First-principles data

In₂Al₂P₃As (Fmm2), point defect As_In×, simulation box of 32 atoms
functional: r²SCAN
calculated maximum bandgap in the neighbourhood of the Fermi energy: 0.516 eV
calculated ε(lowest unoccupied) − ε(highest occupied): 0.516 eV

LiInS2 (Pna21), neutral In vacancy, 32-atom cell
functional: HSE06
remark: doubtful
calculated maximum bandgap in the neighbourhood of the Fermi energy: 1.404 eV
observed: undoped LiInS2 (Pna21): band gap = 3.59 eV (298 K)

MgPb3SnS5 (Cm), Bi substituting for Pb (site 2 of 3), 1 in 9
functional: MS1
calculated maximum bandgap in the neighbourhood of the Fermi energy: 0.297 eV
calculated ε(lowest unoccupied) − ε(highest occupied): 0.000 eV

In₄GaP₂As₃ (P1)
functional: r2SCAN+D4
calculated maximum bandgap in the neighbourhood of the Fermi energy: 0.485 eV
calculated ε(lowest unoccupied) − ε(highest occupied): 0.485 eV

LiCNS (Pnma)
functional: HSE06
calculated maximum bandgap in the neighbourhood of the Fermi energy: 4.716 eV
calculated ε(lowest unoccupied) − ε(highest occupied): 4.716 eV

zircon-type lutetium orthovanadate (I4₁/amd), point defect Sr_Lu, substituted fraction x = 1/6
functional: HSE06
calculated maximum bandgap in the neighbourhood of the Fermi energy: 4.088 eV
calculated ε(lowest unoccupied) − ε(highest occupied): 0.000 eV
total spin moment m_s of the cell: 1 Bohr magnetons
largest on-site spin moment: 0.139 Bohr magnetons
observed: undoped LuVO4 (I41/amd): band gap = 3.8 eV (single crystal)

Rb₂Li₂ZrTe₄ (C2), point defect Zr_Li× (site 2 of 2), simulation box of 36 atoms
functional: HSE06
calculated maximum bandgap in the neighbourhood of the Fermi energy: 1.070 eV
calculated ε(lowest unoccupied) − ε(highest occupied): 1.070 eV
total spin moment m_s of the cell: 1 Bohr magnetons
largest on-site spin moment: 0.237 Bohr magnetons

ordered In₀.₁₂₅Ga₀.₈₇₅P (R3m), point defect Sb_P (site 8 of 8), substituted fraction x = 1/24
functional: HSE06
calculated maximum bandgap in the neighbourhood of the Fermi energy: 1.937 eV
calculated ε(lowest unoccupied) − ε(highest occupied): 1.937 eV

CsHgTlCl₆ (P312), point defect Pb_Tl, substituted fraction x = 1/6
functional: HISS
calculated maximum bandgap in the neighbourhood of the Fermi energy: 1.671 eV
calculated ε(lowest unoccupied) − ε(highest occupied): 1.153 eV
total spin moment m_s of the cell: 1 Bohr magnetons
largest on-site spin moment: 0.237 Bohr magnetons

HfSnO₄ (P4̄2₁m), point defect Sn_Hf×, simulation box of 24 atoms
functional: DSH
calculated maximum bandgap in the neighbourhood of the Fermi energy: 5.178 eV
calculated ε(lowest unoccupied) − ε(highest occupied): 5.178 eV

Zr₂TiSiO₈ (Cmm2), point defect Hf_Ti, substituted fraction x = 1/4
functional: GGA-PBEsol
calculated maximum bandgap in the neighbourhood of the Fermi energy: 2.229 eV
calculated ε(lowest unoccupied) − ε(highest occupied): 2.229 eV

YScO₄ (Cm)
functional: DD-r2SCANH
calculated maximum bandgap in the neighbourhood of the Fermi energy: 6.484 eV
calculated ε(lowest unoccupied) − ε(highest occupied): 6.484 eV

SrHfO3 (Cmcm), Re substituting for Sr (8-fold site), 1 in 8
functional: r²SCAN
calculated maximum bandgap in the neighbourhood of the Fermi energy: 1.791 eV
calculated ε(lowest unoccupied) − ε(highest occupied): 1.227 eV
observed: undoped SrHfO3 (cubic perovskite, Pm-3m): band gap = 6.1 eV

GaPSe₄ (P4̄2c), point defect S_Se, substituted fraction x = 1/32
functional: TM
calculated maximum bandgap in the neighbourhood of the Fermi energy: 1.587 eV
calculated ε(lowest unoccupied) − ε(highest occupied): 1.587 eV

paratellurite (tellurium dioxide), point defect Cd_Te, substituted fraction x = 1/16
functional: GGA-PBEsol
calculated maximum bandgap in the neighbourhood of the Fermi energy: 1.968 eV
calculated ε(lowest unoccupied) − ε(highest occupied): 0.000 eV
observed: TeO2 (P41212): optical gap = 3.69 eV (from a Tauc plot for an indirect gap, at room temperature, by diffuse reflectance, on a powder)

Zn₂Sn₂NAs₃ (C2), point defect P_As (site 1 of 2), substituted fraction x = 1/12
functional: HSE06
calculated maximum bandgap in the neighbourhood of the Fermi energy: 0.380 eV
calculated ε(lowest unoccupied) − ε(highest occupied): 0.380 eV

Cd₄ZnS₄Te (Cm)
functional: HSE06
remark: doubtful
calculated maximum bandgap in the neighbourhood of the Fermi energy: 0.555 eV

As₂SSe₂ (R3̄m)
functional: r2SCAN+D3(BJ)
calculated maximum bandgap in the neighbourhood of the Fermi energy: 0.624 eV
calculated ε(lowest unoccupied) − ε(highest occupied): 0.624 eV
observed: As2SSe2 (amorphous): optical gap = 1.62 eV (298 K, glass; edge at 15% transmission, 0.178 cm thick (absorption about 8 cm-1), optical transmission)

clinopyroxene magnesium metagermanate (C2/c)
functional: GW (G0W0 from PBEsol)
calculated maximum bandgap in the neighbourhood of the Fermi energy: 5.086 eV
calculated ε(lowest unoccupied) − ε(highest occupied): 5.086 eV
observed: MgGeO3 (Pbca): optical gap = 5.68 eV (polycrystal, 295 K, diffuse reflectance)

Zn4SSe3 (Amm2), Te substituting for S, 25% Te
functional: PBEsol+D3
calculated maximum bandgap in the neighbourhood of the Fermi energy: 1.117 eV
calculated ε(lowest unoccupied) − ε(highest occupied): 1.117 eV

Ga₂MnWO₈ (Cmmm), point defect Oᵢ×, simulation box of 24 atoms
functional: HSE06
calculated maximum bandgap in the neighbourhood of the Fermi energy: 2.322 eV
calculated ε(lowest unoccupied) − ε(highest occupied): 2.322 eV
total spin moment m_s of the cell: 6 Bohr magnetons
largest on-site spin moment: 2.909 Bohr magnetons

ordered InP₀.₇₅As₀.₂₅ (Pm), point defect V_In× (site 8 of 8), simulation box of 32 atoms
functional: r2SCAN+rVV10+SOC
remark: doubtful
calculated maximum bandgap in the neighbourhood of the Fermi energy: 0.602 eV

GaGeO₃ (P3̄1m)
functional: DD-RSH-CAM
calculated maximum bandgap in the neighbourhood of the Fermi energy: 5.283 eV
calculated ε(lowest unoccupied) − ε(highest occupied): 5.283 eV

CuAu-ordered copper indium sulfide (P4̄m2), point defect P_S, substituted fraction x = 1/16
functional: HSE06
calculated maximum bandgap in the neighbourhood of the Fermi energy: 1.002 eV
calculated ε(lowest unoccupied) − ε(highest occupied): 0.000 eV
observed: undoped CuInS2 (chalcopyrite, I-42d): band gap = 1.5 eV

wurtzite boron phosphide, point defect Hg_B, substituted fraction x = 1/36
functional: AK13
calculated maximum bandgap in the neighbourhood of the Fermi energy: 1.360 eV
calculated ε(lowest unoccupied) − ε(highest occupied): 0.000 eV
observed: undoped BP (F-43m): band gap = 2.0 eV (298 K)

WCl3Br (C2/m), I substituting for Cl (2-fold site), 16.7% I
functional: CAM-B3LYP
remark: doubtful
calculated maximum bandgap in the neighbourhood of the Fermi energy: 3.794 eV

shcherbinaite (vanadium(V) oxide), point defect Zn_V, substituted fraction x = 1/8
functional: RS-DDH
calculated maximum bandgap in the neighbourhood of the Fermi energy: 1.022 eV
calculated ε(lowest unoccupied) − ε(highest occupied): 0.854 eV
total spin moment m_s of the cell: 3 Bohr magnetons
largest on-site spin moment: 1.732 Bohr magnetons
observed: undoped V2O5 (orthorhombic layered (Pmmn)): optical gap = 2.3 eV (single crystal, 300 K, transmission EELS)

La₂ScInO₆ (P2₁/c), point defect Pb_In, substituted fraction x = 1/4
functional: WC
calculated maximum bandgap in the neighbourhood of the Fermi energy: 1.762 eV
calculated ε(lowest unoccupied) − ε(highest occupied): 0.000 eV

MgCd3Hg3S7 (P1), Cu substituting for Cd (site 1 of 3), 1 in 6
functional: HSE06
remark: doubtful: a missing or small moment may come from starting with too little spin, or none
calculated maximum bandgap in the neighbourhood of the Fermi energy: 1.233 eV
total spin moment m_s of the cell: 0.000 Bohr magnetons
largest on-site spin moment: 0.000 Bohr magnetons

Li₃Tl₁₂S₂F₁₃ (P1), well-separated dopants
functional: HSE06
calculated maximum bandgap in the neighbourhood of the Fermi energy: 3.095 eV
calculated ε(lowest unoccupied) − ε(highest occupied): 3.095 eV

KBC4N4 (I41/a), neutral C interstitial, 40-atom cell
functional: r2SCAN50
calculated maximum bandgap in the neighbourhood of the Fermi energy: 6.191 eV
calculated ε(lowest unoccupied) − ε(highest occupied): 6.191 eV

LiAgGa₂Se₄ (I4̄), point defect Te_Se, substituted fraction x = 1/20
functional: r2SCAN+D3(BJ)
calculated maximum bandgap in the neighbourhood of the Fermi energy: 1.805 eV
calculated ε(lowest unoccupied) − ε(highest occupied): 1.805 eV
observed: undoped Li0.5Ag0.5GaSe2 (alloy, I-42d): band gap = 2.2 eV